First-principles data

Al₃O₃N (R3̄m)
functional: DFT-HSE06
calculated least direct gap: 5.90 eV
density: 3.75 g/cm³
energy above competing phases: 54 meV/atom
observed: Al3O3N (cubic, Fd-3m): density 3.78 g/cm³ (calculated from lattice parameter)

NiGeO3 (R-3)
functional: DFT-HSE06
calculated least direct gap: 4.95 eV
calculated band gap with spin-orbit coupling: 4.84 eV
density: 6.21 g/cm³
energy above competing phases: 25 meV/atom

Cs₂NaVO₄ (P2₁/m)
functional: DFT-HSE06
calculated least direct gap: 5.68 eV
calculated band gap with spin-orbit coupling: 5.58 eV

CuAl₅Se₈ (F4̄3m)
functional: DFT-HSE06
calculated least direct gap: 1.67 eV

HgCd4S5 (R3m)
functional: DFT-HSE06
calculated least direct gap: 1.50 eV
calculated band gap with spin-orbit coupling: 1.49 eV
density: 5.26 g/cm³
energy above competing phases: 3 meV/atom
observed: HgCd4S5 (phase not stated): density 5.492 g/cm³ (orthorhombic, calculated from X-ray cell)

SrNi₂(AsO₄)₂ (I4₁cd)
functional: r²SCAN+U
calculated least direct gap: 3.72 eV
calculated band gap with spin-orbit coupling: 3.72 eV

Ba₂PbB₆O₁₂ (R3̄)
functional: DFT-r2SCAN
calculated least direct gap: 4.73 eV

Ag₂TeBr₆ (R3̄)
functional: DFT-HSE06
calculated least direct gap: 2.98 eV

calcium fluoride (Fm3̄m)
functional: DFT-HSE06
calculated least direct gap: 9.72 eV
observed: smallest direct gap 12.1 eV (far-UV reflectance)

HgZn4Te5 (R3m)
functional: HSE06+D3
calculated least direct gap: 1.46 eV
calculated band gap with spin-orbit coupling: 1.15 eV
density: 6.36 g/cm³
energy above competing phases: 12 meV/atom

Ba7Nb4MoO20 (P3m1)
functional: DFT-HSE06
calculated least direct gap: 4.30 eV
calculated band gap with spin-orbit coupling: 4.25 eV
density: 5.86 g/cm³
energy above competing phases: 5 meV/atom

Bi₃ScO₆ (R3̄), no spin
functional: r²SCANh
calculated least direct gap: 3.64 eV
density: 7.95 g/cm³